1. tetragonal BaLaFeO4 (space group I4mm): hybrid DFT (HSE06) calculated energy band gap 3.5 eV
2. Au2BrCl (space group Cmm2): r²SCAN+rVV10 net magnetization 0.0 μB per atom
3. Na2TiWO6 (space group R3): hybrid DFT (HSE06) mean atomic volume 12 Å^3/atom
4. monoclinic K2ThO3 (space group C2/m): hybrid DFT (HSE06) calculated energy band gap 5.3 eV
5. tetragonal CuAlGe2As4 (space group I-4): a calculation of effective masses (r²SCAN on HSE06's structure, without spin-orbit coupling) mh* along the lightest direction 0.36 m_e, mh* along the heaviest direction 0.37 m_e, splitting between the top two valence bands at the VBM 0.04 eV, minimum interband spacing to the next-higher band over near-edge electron states 0.28 eV, closest approach in energy of the top valence band to the next lower band around the VBM 0.00 eV, energy separation between the CBM and the opposite-spin conduction band edge 0.00 eV
6. rhombohedral La4Th (space group R-3m): PBEsol with the coupling to phonons γ 59.17 mJ/(mol K²)
7. tetragonal LiCaSn4 (space group P4/mmm): DFT (r2SCAN) crystallographic density Dx 5.83 g/cc, decomposition energy (negative if stable) 59 meV atom⁻¹, cohesive energy 3.11 eV/atom, density of states at the Fermi level 0.42 per eV per atom
8. cubic BaPbHf2O6 (space group Fm-3m): hybrid DFT (HSE06) formation enthalpy -3.0 eV/atom
9. tetragonal BaC4O4 (space group I4/mcm): DFT (r2SCAN) r2SCAN electronic dielectric constant 3.12
10. rhombohedral LiTm2PS2 (space group R3m), temperature: 300: Boltzmann equation in PET-OMat, on a structure that the potential relaxed and DFT didn't κC/(κP + κC) at room temperature (phonon BTE, ML potential) 3 %, relative contribution of four-phonon processes to the scattering of heat-carrying modes at room temperature, from the Boltzmann transport equation with a machine-learned potential 8 %, phonon mean free path at 50% cumulative lattice thermal conductivity at room temperature (BTE, machine-learning potential) 31.6 nm
11. orthorhombic HfNiH3 (space group Cmcm), element: H: PET-MAD, harmonic (on a structure that the potential relaxed and DFT didn't) lowest zone-center optical phonon frequency (MLIP, imaginary shown as negative) 85 cm-1, maximum phonon frequency at Γ from a machine-learned interatomic potential (no NAC) 1333 cm-1, minimum phonon frequency over cell-doubling q-points with a machine-learned interatomic potential (negative values denote imaginary frequencies) 55 cm-1, imaginary soft-mode frequency from an ML potential (most negative value, 0 if none) 0 cm-1, MLIP maximum phonon frequency 1341 cm-1, first moment of the normalised phonon DOS from a machine-learned potential 660 cm-1
12. hexagonal CsTaTe3 (space group P63/mmc): r²SCAN+rVV10 crystallographic density Dx 6.50 g/cc, decomposition energy (negative if stable) -11 meV atom⁻¹, cohesive energy 4.07 eV/atom, density of states at the Fermi level 0.36 per eV per atom
13. orthorhombic KNbS3 (space group Cmc21): DFT (r2SCAN) net magnetization 0.0 μB per atom
14. Be2ZrF8 (space group I-4m2): DFT (r2SCAN) crystallographic density Dx 3.52 g/cc, cohesive energy 5.55 eV/atom
15. LaAlGe (space group I41md): DFT (r2SCAN) mean atomic volume 24 Å^3/atom [observed: volume 23.23 Å³/atom (diffraction)]
16. hexagonal Cu3Se2S (space group P-6m2): DFT (r2SCAN) formation enthalpy -0.2 eV/atom